Calculations on Ta₄Re₃ in I4/mmm, no. 139 with r2SCAN yield an electronic DOS in a window of about ±0.2 eV centered on the Fermi energy of 0.191 states/eV per atom.

With LAK, we obtain for WPd₇ in I4/mmm, no. 139 an electronic DOS in a window of about ±0.2 eV centered on the Fermi energy of 0.729 states/eV per atom.

As measured, GeTe (R3m) at ambient pressure has a shear modulus of 23.4 GPa (ultrasonic pulse-echo time of flight) and a Young's modulus of 50.9 GPa (resonant ultrasound spectroscopy at room temperature). Calculations on cubic GeTe in Fm-3m (at 2 GPa) with r²SCAN+rVV10 yield an electronic DOS in a window of about ±0.2 eV centered on the Fermi energy of 0.040 states/eV per atom, an arithmetic mean of the Voigt and Reuss shear moduli of 50.09 GPa, a modulus of elasticity (Hill average) of 119.0 GPa, an elastic constant C11 of 194.3 GPa, an elastic constant C12 of -1.66 GPa and an elastic constant C44 of 30.83 GPa.

With vdW-DF-cx, we obtain for AlMo5 in Cmmm an electronic DOS in a window of about ±0.2 eV centered on the Fermi energy of 0.810 states/eV per atom.

With LDA, we obtain for HfNi₄Zn in F-43m, no. 216 an electronic DOS in a window of about ±0.2 eV centered on the Fermi energy of 0.684 states/eV per atom.

Calculations on TaRuCoNi in Pmmm, no. 47 with SOGGA yield an electronic DOS in a window of about ±0.2 eV centered on the Fermi energy of 0.886 states/eV per atom, a mean Fermi speed of 2.954 10⁵ m/s, a spin polarisation in the vicinity of the Fermi level of -0.55 % and a max. atomic spin moment m_s of 0.648 Bohr magnetons.

Calculations on L12-ordered Au₃Cu (+2% isotropic strain within the (111) plane) with TM (remark: doubtful) yield an electronic DOS in a window of about ±0.2 eV centered on the Fermi energy of 0.305 states/eV per atom and a mean Fermi speed of 8.955 10⁵ m/s.

With vdW-DF-C09, we obtain for TiNb4C4 in I4/m (+1% uniaxial strain along [110]) an electronic DOS in a window of about ±0.2 eV centered on the Fermi energy of 0.486 states/eV per atom.

Calculations on palladium monotelluride (PdTe) in Fm-3m, no. 225 (+1% isotropic strain within the (001) plane) with r2SCAN yield an electronic DOS in a window of about ±0.2 eV centered on the Fermi energy of 0.586 states/eV per atom, a mean Fermi speed of 9.859 10⁵ m/s, a strain-induced change in total energy of 3.021 meV per atom and a mean in-plane stress (negative in compression) of 2.185 GPa.

Calculations on NbMnGaC in P-6m2, no. 187 with TM yield an electronic DOS in a window of about ±0.2 eV centered on the Fermi energy of 0.552 states/eV per atom, a spin polarisation in the vicinity of the Fermi level of 3.62 % and a max. atomic spin moment m_s of 1.358 Bohr magnetons.

With HSE06, we obtain for Hf2ZrN2 in R3m (at 2.5 GPa) an electronic DOS in a window of about ±0.2 eV centered on the Fermi energy of 0.215 states/eV per atom.

With PBEsol, we obtain for nickel monoaluminide (NiAl) in P2₁3, no. 198 an electronic DOS in a window of about ±0.2 eV centered on the Fermi energy of 0.351 states/eV per atom, an elastic constant C11 of 302.1 GPa, an elastic constant C12 of 99.26 GPa and an elastic constant C44 of 77.86 GPa.

With PBEsol, we obtain for Mg₂AuZn₃ in R-3m, no. 166 an electronic DOS in a window of about ±0.2 eV centered on the Fermi energy of 0.267 states/eV per atom.

With HSE06, we obtain for Au₂SnSb in P4/mmm, no. 123 (uniaxially strained by +0.8% along [110]) an electronic DOS in a window of about ±0.2 eV centered on the Fermi energy of 0.385 states/eV per atom and a mean Fermi speed of 12.61 10⁵ m/s.

Calculations on hexagonal nickel nitride with SCAN yield an electronic DOS in a window of about ±0.2 eV centered on the Fermi energy of 0.556 states/eV per atom.

With optB88-vdW, we obtain for Y₃ScGeBiSe₂ in Pm, no. 6 an electronic DOS in a window of about ±0.2 eV centered on the Fermi energy of 0.294 states/eV per atom.

With PBEsol, we obtain for Pb₄HgSe₅ in I4/mmm, no. 139 an electronic DOS in a window of about ±0.2 eV centered on the Fermi energy of 0.104 states/eV per atom.

With PBEsol, we obtain for Ru₂RhNi₂Ga₅ in R-3m, no. 166 (uniaxially strained by -0.5% along [0001]) an electronic DOS in a window of about ±0.2 eV centered on the Fermi energy of 0.419 states/eV per atom, a strain-induced change in total energy of 0.283 meV per atom and a tension-positive uniaxial stress of -1.214 GPa.

With rVV10, we obtain for 6R-tantalum diselenide (uniaxially strained by +1% along [11-20]) an electronic DOS in a window of about ±0.2 eV centered on the Fermi energy of 0.670 states/eV per atom, a strain-induced change in total energy of 0.853 meV per atom and a tension-positive uniaxial stress of 1.208 GPa.

With MS0, we obtain for Ti3Co2RuSi3 in Amm2 (remark: doubtful: the average over energy may be far from the value at the Fermi level itself, and can even change the other way) an electronic DOS in a window of about ±0.2 eV centered on the Fermi energy of 0.519 states/eV per atom.

With r²SCAN+SOC, we obtain for Y2CuZn4Ga3 in P-4m2 an electronic DOS in a window of about ±0.2 eV centered on the Fermi energy of 0.308 states/eV per atom.

With r2SCAN, we obtain for Sc₄SbTe₄ in C2/m, no. 12 (uniaxially strained by +1% along [001]) an electronic DOS in a window of about ±0.2 eV centered on the Fermi energy of 0.327 states/eV per atom, a strain-induced change in total energy of 0.541 meV per atom and a tension-positive uniaxial stress of 0.600 GPa.

Calculations on Co₇Pd in P-6m2, no. 187 (+0.5% isotropic strain within the (10-10) plane) with PBEsol yield an electronic DOS in a window of about ±0.2 eV centered on the Fermi energy of 0.848 states/eV per atom, a spin polarisation in the vicinity of the Fermi level of -62.58 %, a max. atomic spin moment m_s of 1.715 Bohr magnetons, a strain-induced change in total energy of 0.666 meV per atom and a mean in-plane stress (negative in compression) of 2.083 GPa.

Calculations on ZrTaI₆ in P-31m, no. 162 with mTASK (remark: doubtful: a missing or small moment may come from starting with too little spin, or none) yield an electronic DOS in a window of about ±0.2 eV centered on the Fermi energy of 0.942 states/eV per atom.

Calculations on Pd4Ag5 in Immm (on the lattice of Pd4Cu5) with PBEsol yield an electronic DOS in a window of about ±0.2 eV centered on the Fermi energy of 0.363 states/eV per atom, an arithmetic mean of the Voigt and Reuss shear moduli of 98.36 GPa, a modulus of elasticity (Hill average) of 272.7 GPa, a ν_H of 0.386, a longitudinal sound velocity v_l (polycrystalline) of 6.192 km/s and a transverse elastic wave velocity in the polycrystal of 2.665 km/s.

When Ni3Co (alloy, Fm-3m) is measured, the ordered moment is 1.9 μB (for Co, neutron diffuse scattering). Calculations on Ni₃Co in P6₃/mmc, no. 194 with LDA yield an electronic DOS in a window of about ±0.2 eV centered on the Fermi energy of 1.501 states/eV per atom, a spin polarisation in the vicinity of the Fermi level of -78.41 %, a max. atomic spin moment m_s of 1.679 Bohr magnetons, a MCA energy (positive for easy-axis anisotropy) of 0.046 meV per atom, a K_MCA (> 0 for an easy axis) of 0.734 MJ/m³ and a M_orb for the most magnetic atomic species of 0.060 Bohr magnetons.

With HSE06, we obtain for Ti₃FePdNi₃ in P4mm, no. 99 (in the Mn₃FePdNi₃ lattice) an electronic DOS in a window of about ±0.2 eV centered on the Fermi energy of 0.474 states/eV per atom, a spin polarisation in the vicinity of the Fermi level of 11.88 % and a max. atomic spin moment m_s of 3.379 Bohr magnetons.

With N12, we obtain for LaCuAl₄Ge₂ in R-3m, no. 166 an electronic DOS in a window of about ±0.2 eV centered on the Fermi energy of 0.217 states/eV per atom.

Calculations on CoNi₅Cu₄ in P4/mmm, no. 123 with r2SCAN (remark: doubtful: the average over energy may be far from the value at the Fermi level itself, and can even change the other way) yield an electronic DOS in a window of about ±0.2 eV centered on the Fermi energy of 0.884 states/eV per atom.

With r2SCAN, we obtain for Sr₂Cr₂O₅ in Pmmm, no. 47 (FM state) (remark: doubtful: the run may have ended in a false, metastable or unconverged electronic or spin state) an electronic DOS in a window of about ±0.2 eV centered on the Fermi energy of 0.415 states/eV per atom, a spin polarisation in the vicinity of the Fermi level of 76.53 % and a max. atomic spin moment m_s of 2.518 Bohr magnetons.

With r2SCAN, we obtain for Sc5In4Ge in P4/mmm an electronic DOS in a window of about ±0.2 eV centered on the Fermi energy of 0.951 states/eV per atom.

With HSE06, we obtain for Zr2Fe2RhPdAl2 in P-4m2 (on the lattice of Ti2Fe2RhPdAl2) an electronic DOS in a window of about ±0.2 eV centered on the Fermi energy of 0.293 states/eV per atom.